NbNaO$_{2}$S in P4/mmm, tetragonal; optB88-vdW; calculated smallest direct gap: 0.955 eV
WC-type niobium(III) nitride, -0.5% strain applied along the [0001] axis; MACE-MPA-0 (machine-learned potential) (remark: without LO-TO splitting); top optical phonon: 550 cm-1
AlCuCo in I4mm, tetragonal; PBEsol; mean Fermi velocity: 3.997 10⁵ m/s; shear modulus (Hill average): 80.07 GPa; Young's modulus (Hill average): 208.2 GPa; elastic constant C11: 237.9 GPa; elastic constant C12: 138.8 GPa; elastic constant C13: 151.7 GPa
GeSi$_{2}$O$_{6}$ in C2, monoclinic, (001) in-plane biaxial strain of +2%; PBE+D3(BJ); mean electron mass: 0.66 m_e
Zn4S3Se in P3m1; RPBE; calculated smallest direct gap: 1.506 eV
MnFePdNi9 in P4mm; PBEsol; energy of formation: -0.04 eV/atom
B1 lithium chloride; GW (G0W0 from PBE); calculated smallest direct gap: 9.246 eV; vs experiment: band gap = 9.4 eV (rock salt, mostly low-temperature values)
MnS (manganous sulfide) in P6$_{3}$/mmc, hexagonal; LDA (remark: not the ground state; without LO-TO splitting); top optical phonon: 362 cm-1; vs experiment: MnS (rock salt, Fm-3m): highest zone-centre phonon = 185 cm⁻¹ (infrared reflectance)
Mo$_{2}$WN$_{3}$ in P$\bar{6}$m2, hexagonal, -3% strain applied along the [0001] axis; PBEsol; density of states within about 0.4 eV of the Fermi level: 0.429 states/eV per atom; energy relative to the unstrained cell: 20.34 meV/atom; uniaxial stress, positive in tension: -21.51 GPa
AlYInN$_{3}$ in P2$_{1}$, monoclinic; HSE06; calculated band gap: 3.21 eV
TaGaCGe in R3m, rhombohedral, lattice fixed to that of GaVCGe; PBE; mean distance to the nearest neighbour: 2.096 Å; mean distance from the Ta site to its 3 nearest neighbours: 2.042 Å
Ga$_{4}$Al$_{3}$As$_{6}$Bi in I$\bar{4}$m2, tetragonal; MACE-MPA-0 (machine-learned potential) (remark: without LO-TO splitting); top optical phonon: 335 cm-1
GeSb$_{2}$STe$_{3}$, free-standing 2D crystal, in-plane uniaxial ε = +1.5%, ⊥ shortest lattice translation; r2SCAN (remark: doubtful: the k-points may have missed a band edge, or a crossing of bands); hole mass (harmonic mean over directions): 0.234 m_e
L10 MnPd; PBE (remark: not the ground state); bulk modulus: 134 GPa
W3MoO12 in Pmm2, -1.2% uniaxial strain along [010]; PBE (remark: doubtful); mean electron mass: 0.24 m_e
Ga$_{2}$InSb$_{3}$ in P3m1, trigonal; PET-OMat-S+D3(BJ) (machine-learned potential) (remark: without LO-TO splitting); top optical phonon: 212 cm-1